Simulation summary

r2SCAN+rVV10 run on C15 Cr2Zr finished: volume = 14.9 Å3/atom; vs experiment: volume = 15.65 Å³/atom (diffraction)
optB88-vdW run on Au2CoO2S2Sr2 in I4/mmm finished: volume = 16.9 Å3/atom
LDA run on AsCaClHg in R-3m finished: volume = 22.8 Å3/atom
vdW-DF3-opt1 run on MgPt2Cd in I4/mmm finished: volume = 16.2 Å3/atom
HSE06 run on GeHf2N in P63/mmc finished: volume = 15.2 Å3/atom
r2SCAN run on TaWMo2N4 in Pmm2 finished: volume = 10.3 Å3/atom
r2SCAN run on MgCd3SSe3 in R3m, -1% biaxial strain in the (0001) plane finished: volume = 27.0 Å3/atom
MACE-MPA-0 (machine-learned potential) run on BBrCd2ClO3Tl in R3 finished: volume = 26.9 Å3/atom
r2SCAN run on NbSiZr in Ima2 finished: volume = 17.7 Å3/atom
HSE06+D3(BJ) run on MoSe3TeW in P3m1 finished: volume = 19.8 Å3/atom
r2SCAN+rVV10 run on Bi2OSr4 in I4/mmm finished: volume = 31.2 Å3/atom
HSEsol run on GaNiO3 in P63/mmc, -1% biaxial strain in the (11-20) plane finished: volume = 9.7 Å3/atom
r2SCAN+rVV10 run on stannite CCoTS (remark: not the ground state) finished: volume = 19.1 Å3/atom; vs experiment: volume = 19.63 Å³/atom (diffraction)
r2SCAN run on B-type Sc2O3 in C2/m, +1.5% uniaxial strain along [001] finished: volume = 11.2 Å3/atom; vs experiment: unstrained Sc2O3 (Ia-3): volume = 11.89 Å³/atom (296 K, diffraction)
r2SCAN run on F2LaS2Sb in Pmn21, +1.5% biaxial strain in the (001) plane finished: volume = 20.2 Å3/atom
PBEsol run on AlBGa3N5 in R3m finished: volume = 10.1 Å3/atom